{"compound": "ZrAgGa2", "space_group": "P4/mmm", "method": "HSE", "remark": "without LO-TO splitting", "highest-frequency Γ mode without LO–TO splitting [cm⁻¹]": 220}
{"compound": "HfZr2C3", "space_group": "P3m1", "method": "SevenNet-l3i5 (machine-learned potential)", "remark": "without LO-TO splitting", "highest-frequency Γ mode without LO–TO splitting [cm⁻¹]": 571}
{"compound": "CsLiGeF6", "space_group": "P312", "system": "(0001) in-plane biaxial strain of -1.5%", "method": "GGA-PBEsol", "remark": "without LO-TO splitting", "highest-frequency Γ mode without LO–TO splitting [cm⁻¹]": 589}
{"compound": "Mg2CdZn2Te5", "space_group": "Imm2", "method": "r²SCAN", "remark": "without LO-TO splitting", "highest-frequency Γ mode without LO–TO splitting [cm⁻¹]": 296}
{"compound": "HgZn3Se2Te2", "space_group": "P3m1", "method": "r²SCAN", "remark": "without LO-TO splitting", "highest-frequency Γ mode without LO–TO splitting [cm⁻¹]": 220}
{"compound": "HfWGa4", "space_group": "F-43m", "method": "PET-OMat-S (machine-learned potential)", "remark": "without LO-TO splitting", "highest-frequency Γ mode without LO–TO splitting [cm⁻¹]": 327}
{"compound": "gadolinium tantalate (GdTaO4)", "space_group": "P2/c", "system": "(001) in-plane biaxial strain of -2%", "method": "PET-OMat-S (machine-learned potential)", "remark": "without LO-TO splitting", "highest-frequency Γ mode without LO–TO splitting [cm⁻¹]": 797}
{"compound": "magnesium orthovanadate (Mg3V2O8)", "space_group": "Cmce", "system": "(001) in-plane biaxial strain of -1%", "method": "r²SCAN", "remark": "without LO-TO splitting", "highest-frequency Γ mode without LO–TO splitting [cm⁻¹]": 934}
{"compound": "Mg6GeO8", "space_group": "Fm-3m", "method": "PET-OMat-S (machine-learned potential)", "remark": "without LO-TO splitting", "highest-frequency Γ mode without LO–TO splitting [cm⁻¹]": 581}
{"compound": "Sr2SnI6", "space_group": "C2/m", "method": "rVV10", "remark": "without LO-TO splitting", "highest-frequency Γ mode without LO–TO splitting [cm⁻¹]": 142}
{"compound": "ZrMoN", "space_group": "P4/nmm", "system": "8 GPa", "method": "GGA-PBEsol", "remark": "without LO-TO splitting", "highest-frequency Γ mode without LO–TO splitting [cm⁻¹]": 594}
{"compound": "Ag2ScPd2", "space_group": "C2/m", "method": "PET-MAD-S 1.6 (machine-learned potential)", "remark": "without LO-TO splitting", "highest-frequency Γ mode without LO–TO splitting [cm⁻¹]": 215}
{"compound": "wurtzite ZnS", "space_group": "P63mc", "system": "+1% biaxial strain in the (10-10) plane", "method": "GGA-PBEsol", "remark": "without LO-TO splitting", "highest-frequency Γ mode without LO–TO splitting [cm⁻¹]": 329, "lab value": "unstrained ZnS (F-43m): highest zone-centre phonon = 278 cm⁻¹ (at 16 K, by Raman scattering)"}
{"compound": "Mg2Pb3", "space_group": "R-3m", "system": "strained +1.2% in shear between [0001] and [11-20]", "method": "GGA-PBEsol", "remark": "without LO-TO splitting", "highest-frequency Γ mode without LO–TO splitting [cm⁻¹]": 202}
{"compound": "Li2Ga2SSe3", "space_group": "C2", "method": "SevenNet-0 (machine-learned potential)", "remark": "without LO-TO splitting", "highest-frequency Γ mode without LO–TO splitting [cm⁻¹]": 305}
{"compound": "Mg4ZnSe2Te3", "space_group": "R3m", "method": "r²SCAN", "remark": "without LO-TO splitting", "highest-frequency Γ mode without LO–TO splitting [cm⁻¹]": 319}
{"compound": "Al4NAs3", "space_group": "Pmm2", "method": "GFN1-xTB (tight binding)", "remark": "without LO-TO splitting", "highest-frequency Γ mode without LO–TO splitting [cm⁻¹]": 495}
{"compound": "TiZn2Sb", "space_group": "I-4m2", "method": "MACE-MPA-0 (machine-learned potential)", "remark": "without LO-TO splitting", "highest-frequency Γ mode without LO–TO splitting [cm⁻¹]": 210}
{"compound": "CdBr3", "space_group": "C2", "method": "r²SCAN", "remark": "doubtful: it relaxed to a cell whose proportions differ from the given one's by over 8%; without LO-TO splitting", "highest-frequency Γ mode without LO–TO splitting [cm⁻¹]": 194}
{"compound": "TaAl2Cu", "space_group": "P4/mmm", "method": "SevenNet-l3i5 (machine-learned potential)", "remark": "without LO-TO splitting", "highest-frequency Γ mode without LO–TO splitting [cm⁻¹]": 366}
{"compound": "zinc-blende BP", "space_group": "F-43m", "system": "+4.5% shear strain between [110] and [001]", "method": "AM05", "remark": "without LO-TO splitting", "highest-frequency Γ mode without LO–TO splitting [cm⁻¹]": 849, "lab value": "unstrained BP (zinc blende, F-43m): highest zone-centre phonon = 794 cm⁻¹ (300 K, Raman scattering)"}
{"compound": "Cu2Al3", "space_group": "P-3m1", "system": "strained +2.4% in shear between [11-20] and [0001]", "method": "GGA-PBEsol", "remark": "without LO-TO splitting", "highest-frequency Γ mode without LO–TO splitting [cm⁻¹]": 356}
{"compound": "rock-salt MgSe", "space_group": "Fm-3m", "system": "-3% uniaxial strain along [111]", "method": "DFT-LDA", "remark": "without LO-TO splitting", "highest-frequency Γ mode without LO–TO splitting [cm⁻¹]": 211}
{"compound": "delafossite copper indium oxide", "system": "strained +3.6% in shear between [0001] and [1-100]", "method": "PBE0", "remark": "without LO-TO splitting", "highest-frequency Γ mode without LO–TO splitting [cm⁻¹]": 677, "lab value": "unstrained CuInO2 (3-layer polytype, R-3m): highest zone-centre phonon = 678 cm⁻¹ (powder, Raman)"}
{"compound": "PdCu2Ga", "space_group": "P4/mmm", "method": "HSE", "remark": "doubtful: differences from other cells or methods may come from unequal k-meshes, smearings or other settings; without LO-TO splitting", "highest-frequency Γ mode without LO–TO splitting [cm⁻¹]": 222}
{"compound": "ZrMo2N", "space_group": "P4/nmm", "system": "constrained to the ZrNb2N lattice", "method": "PET-OMAD-S (machine-learned potential)", "remark": "without LO-TO splitting", "highest-frequency Γ mode without LO–TO splitting [cm⁻¹]": 449}
{"compound": "W3MoRu2", "space_group": "Cmmm", "method": "HSE", "remark": "without LO-TO splitting", "highest-frequency Γ mode without LO–TO splitting [cm⁻¹]": 261}
{"compound": "TaV2SiC4", "space_group": "P3m1", "method": "GGA-PBEsol", "remark": "without LO-TO splitting", "highest-frequency Γ mode without LO–TO splitting [cm⁻¹]": 737}
{"compound": "WPtMo2S8", "space_group": "P-6m2", "method": "rVV10", "remark": "without LO-TO splitting", "highest-frequency Γ mode without LO–TO splitting [cm⁻¹]": 433}
{"compound": "WInO4", "space_group": "Cmmm", "system": "+3% biaxial strain in the (001) plane", "method": "GGA-PBEsol", "remark": "without LO-TO splitting", "highest-frequency Γ mode without LO–TO splitting [cm⁻¹]": 710}
{"compound": "RbCaSbI6", "space_group": "P312", "system": "(0001) in-plane biaxial strain of -0.75%", "method": "HSE", "remark": "without LO-TO splitting", "highest-frequency Γ mode without LO–TO splitting [cm⁻¹]": 187}
{"compound": "Be4CdZn3Te8", "space_group": "P3m1", "method": "PET-MAD-S 1.6 (machine-learned potential)", "remark": "without LO-TO splitting", "highest-frequency Γ mode without LO–TO splitting [cm⁻¹]": 478}